CdHg2S2Se [R3m], -1.5% biaxial strain in the (0001) plane / Stillinger-Weber (force field) / volume: 25 Å^3/atom
Ba2RhPdSn4 [Amm2], pressurized to 1.5 GPa / PET-OMat-S (machine-learned potential) / volume: 27 Å^3/atom
C10H18Br2N4S2Sn [P-1], pressurized to 3 GPa / r²SCAN+D3(BJ) / volume: 10 Å^3/atom [measured: C10H18Br2N4S2Sn (P-1) at ambient pressure: volume = 11.75 Å³/atom (293 K, diffraction)]
C20H8S2 [P21/c], at 3 GPa / rVV10 / volume: 9 Å^3/atom [measured: C20H8S2 (P21/c) at ambient pressure: volume = 10.75 Å³/atom (173 K, diffraction)]
Ge6Se5Te [C2/m], pressurized to 1 GPa / BEEF-vdW / volume: 25 Å^3/atom
NaIn2I3 [Immm] / DFT (r2SCAN) / volume: 40 Å^3/atom
Mg3PdAu5Zn3 [Imm2], +1.5% uniaxial strain parallel to [100] / DFT-PBEsol / volume: 16 Å^3/atom
Cs2YScSe4 [P-3m1] / PET-MAD-S 1.6 (machine-learned potential) / volume: 31 Å^3/atom
Sc3TlO [Pm-3m] / DFT-PBEsol / volume: 17 Å^3/atom
Rh2O3(II)-type diiron trioxide, under biaxial strain of -2.25% in the (100) plane / DFT (r2SCAN) / volume: 10 Å^3/atom [measured: unstrained Fe2O3 (R-3c): volume = 10.09 Å³/atom (diffraction)]
Ni5GaP [P4/mmm] / HSE12 / volume: 11 Å^3/atom
Mg2Al2Se5 [P-3m1], at 1 GPa / HSE06+D3 / volume: 22 Å^3/atom
RuZrNbN2 [R3m], -3% uniaxial strain parallel to [0001] / DFT-PBEsol / volume: 12 Å^3/atom
ScTiMn2Cu8Ga4 [I4/mmm] / PET-OMat-S (machine-learned potential) / volume: 14 Å^3/atom
iridium monoboride (IrB) [Cmcm] / PBEsol+D3(BJ)+SOC / volume: 11 Å^3/atom
Ti3Mo2Al [P4/mmm], pressurized to 4 GPa / DFT (LDA) / volume: 15 Å^3/atom
MgNiGa [I4mm] / PET-OMat-S (machine-learned potential) / volume: 15 Å^3/atom
HfAuAg4 [F-43m] / DFT-PBEsol / volume: 18 Å^3/atom
pyrochlore bismuth tin oxide / hybrid DFT (HSE06) / volume: 14 Å^3/atom
PtNi7 [P-6m2], under biaxial strain of +2.4% in the (0001) plane / DFT-PBEsol / volume: 11 Å^3/atom
Y4Au4SiGe3 [Cm], +2.4% biaxial strain in the (010) plane / DFT (r2SCAN) / volume: 21 Å^3/atom
RaCrS2 [P4/nmm], under biaxial strain of +3% in the (001) plane / DFT (LDA) / volume: 24 Å^3/atom
La2Cr2C3 [C2/m] / DFT-PBEsol / volume: 15 Å^3/atom
TaNbO5 [Pm], under biaxial strain of +2.4% in the (001) plane / DFT (LDA) / volume: 14 Å^3/atom